{"formula": "TaMoSe₄", "sg": "No. 187", "case": "+3% strain applied along the [112̄0] axis", "xc": "PBE+D3(BJ)", "V/N [Å^3/atom]": 20.9}
{"formula": "Pb2STe", "sg": "R-3m", "xc": "SCAN", "V/N [Å^3/atom]": 30.1}
{"formula": "AlB3P4", "sg": "C2/m", "xc": "rVV10", "V/N [Å^3/atom]": 17.0}
{"formula": "GeBiSbS₄", "sg": "No. 119", "case": "under 4 GPa", "xc": "PBEsol", "V/N [Å^3/atom]": 21.8}
{"formula": "TaTiN₂", "sg": "No. 8", "case": "Imm2 ordered phase, 62% dissimilar pairs", "xc": "MACE-MPA-0 (machine-learned potential)", "V/N [Å^3/atom]": 10.3}
{"formula": "HfZrSn2O8", "sg": "Pmmm", "xc": "optB88-vdW", "V/N [Å^3/atom]": 12.7}
{"formula": "In4Ga2P3Sb3", "sg": "Cm", "case": "+1.6% biaxial strain in the (001) plane", "xc": "LDA", "V/N [Å^3/atom]": 27.7}
{"formula": "LuAuSn", "sg": "F-43m", "xc": "PBE", "V/N [Å^3/atom]": 24.6, "experiment": "volume 23.58 Å³/atom (diffraction)"}
{"formula": "Ti₃TaSi₄", "sg": "No. 47", "xc": "PBEsol", "V/N [Å^3/atom]": 14.5}
{"formula": "Pb₄SnS₃Se₂", "sg": "No. 107", "case": "+0.5% strain applied along the [100] axis", "xc": "r²SCAN", "V/N [Å^3/atom]": 27.6}
{"formula": "GaAl₃N₄", "sg": "No. 215", "case": "under 12 GPa", "xc": "PBEsol+D3", "V/N [Å^3/atom]": 10.1}
{"formula": "Cs₂YAsSe", "sg": "No. 187", "case": "+0.8% strain applied along the [112̄0] axis", "xc": "PET-OMat-S (machine-learned potential)", "remark": "doubtful: it relaxed to a cell whose proportions differ from the given one's by over 8%", "V/N [Å^3/atom]": 49.3}
{"formula": "Sb₂AlAs₃", "sg": "No. 119", "xc": "PBE", "V/N [Å^3/atom]": 29.4}
{"formula": "SnSe₂", "sg": "No. 194", "xc": "PBE+D3(BJ)", "V/N [Å^3/atom]": 24.4, "experiment": "SnSe2 (P-3m1): volume 25.74 Å³/atom (diffraction)"}
{"formula": "TlAsSi2N4", "sg": "I-4", "case": "at 4 GPa", "xc": "PBEsol", "V/N [Å^3/atom]": 12.3}
{"formula": "Fe₄Pd", "sg": "No. 139", "xc": "EAM (force field)", "V/N [Å^3/atom]": 12.2}